Simulation summary

Crystal	Space group	Case	Functional	Remark	Result	measured
InAlN2	P3m1	+3% uniaxial strain along [0001], other dimensions held	GGA-PBE	doubtful	ε∞ (isotropic average) 7.413	-
orthorhombic HfSn₃O₈	C222	in the HfTi₃O₈ lattice	r2SCAN+D3(BJ)-ATM	-	ε∞ (isotropic average) 3.548; long-wavelength index of refraction (isotropic average) 1.884	-
hexagonal AgCl	P6₃/mmc	-	r2SCAN meta-GGA	-	ε∞ (isotropic average) 3.726; long-wavelength index of refraction (isotropic average) 1.930	AgCl (Fm-3m): refractive index 2.071 (at 589.3 nm); AgCl (NaCl type, Fm-3m): electronic permittivity 4 (infrared reflectivity oscillator fit)
tetragonal ordered AlAs₀.₈Sb₀.₂	I4̄m2	-1% (001) biaxial strain	GGA-PBEsol	doubtful	ε∞ (isotropic average) 10.20	-
TiGeO4	Cmmm	at 7.5 GPa	GGA-PBEsol	doubtful	ε∞ (isotropic average) 5.880	-
anti-Ruddlesden–Popper Ca₄Bi₂O	-	-	GGA-PBEsol	doubtful	ε∞ (isotropic average) 11.69; long-wavelength index of refraction (isotropic average) 3.419	-
cubic BaZrO₃	Pm3̄m	-1% (110) biaxial strain	GGA-PBEsol	-	ε∞ (isotropic average) 4.945; long-wavelength index of refraction (isotropic average) 2.224	unstrained BaZrO3 (Pm-3m): electronic permittivity 4
wurtzite AlSb	-	+1.5% (0001) biaxial strain	GGA-PBEsol	doubtful	ε∞ (isotropic average) 11.96; long-wavelength index of refraction (isotropic average) 3.458	unstrained AlSb (cubic, F-43m): electronic permittivity 10.24, refractive index 3.3 (at 1058 nm)
zinc-blende ZnS	F4̄3m	3 GPa	GGA-PBE	-	ε∞ (isotropic average) 5.971; long-wavelength index of refraction (isotropic average) 2.444; optical anisotropy Δn (ne − no) 0.000	ZnS (sphalerite, F-43m) at ambient pressure: refractive index 2.368 (visible); ZnS (wurtzite, P63mc) at ambient pressure: size of the birefringence 0.004 (single crystal, at 1400 nm); ZnS (zincblende, F-43m) at ambient pressure: electronic permittivity 5
trigonal Cs₂PtC₂	P3̄m1	-	GGA-PBEsol	doubtful	ε∞ (isotropic average) 7.800; long-wavelength index of refraction (isotropic average) 2.793	-
zinc-blende GaN	-	-	GGA-PBE	-	ε∞ (isotropic average) 6.190; long-wavelength index of refraction (isotropic average) 2.488; optical anisotropy Δn (ne − no) 0.000	electronic permittivity 5.35 (zinc blende, single crystal, 300 K), refractive index 2.5 (zincblende, at 413 nm)
monoclinic ordered SnSe₁.₂₅S₀.₇₅	Cm	ε = +4.5% along [001], all other strain components zero	PBE+D3(BJ)	doubtful	ε∞ (isotropic average) 9.516; long-wavelength index of refraction (isotropic average) 3.085	-